Computed values

Calculations on Br4 Cs2 Mg1 [I4/mmm] with DD-RSH-CAM with spin-orbit coupling yield a computed band gap of 6.8 eV.
With DFT-r2SCAN, we obtain for Au1 Ga15 Ir24 La8 [Cmm2] a magnetic moment of 0.0 μB/atom.
With DFT-r2SCAN, we obtain for Al2 Eu1 Se4 [Cccm] a formation energy of -1.4 eV/atom.
With r²SCAN+U, we obtain for Li4 Ni3 O16 Sb2 Sn3 [Cm] a magnetic moment of 0.0 μB/atom.
With DFT-r2SCAN, we obtain for Ba2 O4 Th1 [Pbca] a shear modulus of 33 GPa and a Young's modulus of 90 GPa.
With DFT-HSE06, we obtain for Ba3Ga4O9 [P-1] a computed least direct gap of 4.76 eV, a computed band gap with spin-orbit coupling of 4.69 eV, a density of 5.15 g/cm³ and an energy above competing phases of -30 meV/atom.
Calculations on perovskite thulium orthochromite with r²SCAN+U (remark: 4f levels left out) yield a computed least direct gap of 3.08 eV and a computed band gap with spin-orbit coupling of 3.00 eV. In experiments on TmCrO3 (Pnma), the band gap is 3.29 eV (powder, UV-Vis diffuse reflectance).
Calculations on a substitutional bismuth impurity at the silicon site in Cu2 S1 Si1 Te3 Zn1 [Cm] with the study of a defect (r²SCAN, against HSE06's band edges) yield a defect's formation energy in mid-gap, under the growth that favours it of 1.22 eV and a defect's formation energy in mid-gap on its cheapest site, under the growth that favours it of 1.22 eV.
With HSE06, as a correction to r²SCAN+rVV10, we obtain for the Cr3 O8 Rb1(001) surface [C2/m] an ionisation energy by HSE06 of 5.73 eV and an electron affinity by HSE06 at the most stable face of 2.65 eV.
Calculations on Cd2 Mg1 O3 [P-3m1] with DFT-HSE06 yield a volume of 12 Å³/atom.
With r²SCAN+rVV10, we obtain for the Ba2 Ge2 Se5(011) surface [Pnma] a surface energy of 0.3 J/m2.
With DFT-r2SCAN, we obtain for the Hf1 N1 Zr1(012) surface [Pmn2$_{1}$] a surface energy of 2.2 J/m2.